Calculated properties

crystal	space group	functional	result	experiment
TiAuAl	P63/mmc	r²SCAN	largest spin magnetic moment in an atom-centered sphere 0.81 Bohr magnetons; energy difference E_non-AM − E_AM between the most stable non-altermagnetic and altermagnetic orders -50 meV per magnetic atom	-
K₂Cr(CO₃)(PO₄)	P2₁/m	r2SCAN+U	largest spin magnetic moment in an atom-centered sphere 2.46 Bohr magnetons	-
NaVSi₂O₆ pyroxene	-	r2SCAN+U	largest spin magnetic moment in an atom-centered sphere 1.52 Bohr magnetons	-
Y3CuZn	Cmcm	r²SCAN	largest spin magnetic moment in an atom-centered sphere 0.20 Bohr magnetons	-
Ti₅Nb₅V₂	C2/m	r²SCAN	largest spin magnetic moment in an atom-centered sphere 1.98 Bohr magnetons	-
Li₂NiW₂O₈	P1̄	r2SCAN+U	largest spin magnetic moment in an atom-centered sphere 1.71 Bohr magnetons	ordered moment = 1.8 μB (triclinic, for Ni, 1.5 K, neutron powder diffraction)
CoNb₄S₈	P6₃/mmc	r²SCAN	largest spin magnetic moment in an atom-centered sphere 2.04 Bohr magnetons; mean spin splitting ⟨ΔE_s⟩ of the filled bands (topmost 1 eV) 0.017 eV; avg. spin splitting (CBM to CBM + 1 eV) 0.014 eV; maximum spin polarisation of the current 0.0 %; energy difference E_non-AM − E_AM between the most stable non-altermagnetic and altermagnetic orders 15 meV per magnetic atom	-
MgVCo2	P4/mmm	r²SCAN	largest spin magnetic moment in an atom-centered sphere 1.23 Bohr magnetons	-
CaRhIrO₆	P3̄1c	r²SCAN	largest spin magnetic moment in an atom-centered sphere 0.86 Bohr magnetons	-
Co(NO₃)₂·2H₂O	P2₁/c	r2SCAN+U+rVV10	largest spin magnetic moment in an atom-centered sphere 2.62 Bohr magnetons; mean spin splitting ⟨ΔE_s⟩ of the filled bands (topmost 1 eV) 0.013 eV; avg. spin splitting (CBM to CBM + 1 eV) 0.010 eV; energy difference E_non-AM − E_AM between the most stable non-altermagnetic and altermagnetic orders -0.1 meV per magnetic atom	-
CdMnIn₂Cl₆	R3̄	r2SCAN+U+rVV10	largest spin magnetic moment in an atom-centered sphere 4.46 Bohr magnetons	-
LiBiMnF6	P-31c	r2SCAN+U	largest spin magnetic moment in an atom-centered sphere 4.25 Bohr magnetons	-
KTlMnBr4	P21/m	r2SCAN+U+rVV10	largest spin magnetic moment in an atom-centered sphere 4.39 Bohr magnetons	-
CrFeSb4	P2/m	r²SCAN	largest spin magnetic moment in an atom-centered sphere 3.08 Bohr magnetons	-
NaNiFeF₆	P3̄1c	r2SCAN+U	largest spin magnetic moment in an atom-centered sphere 4.10 Bohr magnetons	-
PaZrMoO₆	P3̄1c	r2SCAN+U	largest spin magnetic moment in an atom-centered sphere 1.86 Bohr magnetons; mean spin splitting ⟨ΔE_s⟩ of the filled bands (topmost 1 eV) 0.013 eV; avg. spin splitting (CBM to CBM + 1 eV) 0.011 eV; energy difference E_non-AM − E_AM between the most stable non-altermagnetic and altermagnetic orders 0.1 meV per magnetic atom	-
CaVSiO₅	C2/c	r2SCAN+U	largest spin magnetic moment in an atom-centered sphere 0.79 Bohr magnetons; energy difference E_non-AM − E_AM between the most stable non-altermagnetic and altermagnetic orders -6.2 meV per magnetic atom	-
MnGa₅	I4/mcm	r²SCAN	largest spin magnetic moment in an atom-centered sphere 2.92 Bohr magnetons	-
K2MnV2O7	P-421m	r2SCAN+U	largest spin magnetic moment in an atom-centered sphere 4.01 Bohr magnetons; mean spin splitting ⟨ΔE_s⟩ of the filled bands (topmost 1 eV) 0.000 eV; avg. spin splitting (CBM to CBM + 1 eV) 0.001 eV; energy difference E_non-AM − E_AM between the most stable non-altermagnetic and altermagnetic orders -0.1 meV per magnetic atom	-
MnRh₂Zn	Fm3̄m	r²SCAN	largest spin magnetic moment in an atom-centered sphere 3.74 Bohr magnetons	-
Ti₂IBrCl₂	Pmn2₁	r2SCAN+U+rVV10	largest spin magnetic moment in an atom-centered sphere 1.57 Bohr magnetons; energy difference E_non-AM − E_AM between the most stable non-altermagnetic and altermagnetic orders -41 meV per magnetic atom	-
CuNiSe₄	P2₁/c	r²SCAN	largest spin magnetic moment in an atom-centered sphere 1.11 Bohr magnetons; mean spin splitting ⟨ΔE_s⟩ of the filled bands (topmost 1 eV) 0.064 eV; avg. spin splitting (CBM to CBM + 1 eV) 0.055 eV; energy difference E_non-AM − E_AM between the most stable non-altermagnetic and altermagnetic orders 31 meV per magnetic atom	-
LiFe2Br8	P-1	r2SCAN+U+rVV10	largest spin magnetic moment in an atom-centered sphere 3.83 Bohr magnetons	-
Cr5Rh6Ga	Immm	r²SCAN	largest spin magnetic moment in an atom-centered sphere 2.90 Bohr magnetons	-